{"compound": "tetragonal palladium silicide (Pd2Si)", "space_group": "#139", "method": "r2SCAN", "V/N [A^3/atom]": 15.3, "lab value": "Pd2Si (P-62m): volume 13.94 Å³/atom (diffraction)"}
{"compound": "monoclinic VNbTiO6", "space_group": "#4", "method": "r2SCAN", "V/N [A^3/atom]": 10.8}
{"compound": "Sc3MgAl7Ge", "space_group": "Pmmm", "method": "r2SCAN", "V/N [A^3/atom]": 17.4}
{"compound": "rhombohedral silver cobalt oxide (AgCoO2)", "space_group": "#166", "method": "r²SCAN+U", "V/N [A^3/atom]": 10.3}
{"compound": "orthorhombic Ni4ThDy", "space_group": "#47", "method": "r2SCAN", "V/N [A^3/atom]": 17.5}
{"compound": "tetragonal Nb5Ta3Al8Sr16O48", "space_group": "#123", "method": "HSE06", "V/N [A^3/atom]": 11.7}
{"compound": "tetragonal indium monoxide (InO)", "space_group": "#139", "method": "r2SCAN", "V/N [A^3/atom]": 18.2}
{"compound": "tetragonal NiSmB4", "space_group": "#139", "method": "r2SCAN", "V/N [A^3/atom]": 10.3}
{"compound": "rhombohedral Bi3Sn6Sb", "space_group": "#160", "method": "r²SCAN+rVV10", "V/N [A^3/atom]": 30.0}
{"compound": "tetragonal Al2ZnSiAs4", "space_group": "#82", "method": "r²SCAN+rVV10", "V/N [A^3/atom]": 21.9}
{"compound": "tetragonal Sn2Ti5H8", "space_group": "#123", "method": "r2SCAN", "V/N [A^3/atom]": 10.1}
{"compound": "rhombohedral IrSm2Ca5", "space_group": "#166", "method": "r2SCAN", "V/N [A^3/atom]": 38.8}